compound	symmetry	functional	theoretical Eg [eV]	expt.
ZnAlPSe	R3m	HSE06	2.7	-
orthorhombic Mg3BeTe4	Pmn21	DD-RSH-CAM with spin-orbit coupling	3.6	-
rhombohedral tungsten sulfide selenide (WSeS)	R3m	HSE06	1.4	WSeS (R3m): optical gap 1.77 eV (film, 1 layer, 295 K, micro-photoluminescence peak)
zeta-divanadium pentoxide	-	r2SCAN+U	1.9	V2O5 (orthorhombic alpha-V2O5, Pmmn): optical gap 2.47 eV (powder, UV-Vis absorption)